Formula & Symmetry & System & Method & Result & observed \\
\hline
CuBeInS$_3$ & Cc & - & DFT-r2SCAN & net magnetic moment 0.00 μB/atom & - \\
Sr$_2$PdTl & Fm$\bar{3}$m & - & DFT-PBE & formation energy -0.38 eV/atom & - \\
CeGa$_2$ & P6/mmm & - & DFT-PBE & net magnetic moment 0.00 μB/atom & saturation moment per atom = 0.4667 μB \\
MnRuOs & Amm2 & - & DFT-PBE & net magnetic moment 0.00 μB/atom & - \\
Ca$_3$AlSb$_3$ & Pnma & - & r2SCAN+rVV10 & density 4.03 g/cm³; energy above competing phases 27 meV/atom; cohesive energy 3.67 eV/atom & Ca3AlSb3 (orthorhombic, Pnma): density = 4.14 g/cm³ (calculated from X-ray cell) \\
BaAgSb$_2$ & P4/nmm & - & the learned potential PET-MAD, at its own relaxed structure and not DFT's & volume in a learned potential, at its own relaxed structure 30.54 Å³ per atom; formation energy in a learned potential, at its own relaxed structures -0.647 eV per atom; energy above rivals in a learned potential, at its own relaxed structures 62 meV per atom & - \\
CuB3As2S2 & P-4m2 & - & DFT-r2SCAN & density 4.59 g/cm³; cohesive energy 4.47 eV/atom & - \\
NaRaSeF & P4/nmm & - & DFT-HSE06 & theoretical band gap 3.41 eV & - \\
Re$_4$CoOs$_2$Ir & Amm2 & - & DFT-r2SCAN & bulk modulus 390 GPa & - \\
Cs2PtF6 & P-3m1 & - & DFT-PBE & density 5.20 g/cm³; energy above competing phases 12 meV/atom; cohesive energy 3.73 eV/atom & - \\
TlLaO3 & P21/m & - & DFT-HSE06 & theoretical band gap 2.33 eV & - \\
Cs$_3$CoI$_5$ & P6$_3$mc & - & DFT-PBE & theoretical band gap 1.11 eV & - \\
Rb$_2$Y$_2$SnS$_6$ & P$\bar{3}$1m & - & DFT-r2SCAN & net magnetic moment 0.00 μB/atom & - \\
MnPO$_4$ & I$\bar{4}$ & - & r2SCAN+U & density 3.15 g/cm³ & MnPO4 (purpurite, Pnma): density = 3.4 g/cm³ \\
Cu$_3$AsS$_4$ & P$\bar{4}$3m & - & DFT-r2SCAN & shear modulus 31 GPa; Young's modulus 83 GPa & Cu3AsS4 (phase not stated): shear modulus = 47.5 GPa (298 K, ultrasound), Young's modulus = 132 GPa (298 K) \\
Ba$_3$In$_2$P$_4$ & Pnnm & start: r²SCAN & G0W0 from r2SCAN & least direct gap by G0W0 from r2SCAN 1.23 eV; excess of the least direct gap over the band gap by G0W0 from r2SCAN 0.00 eV & - \\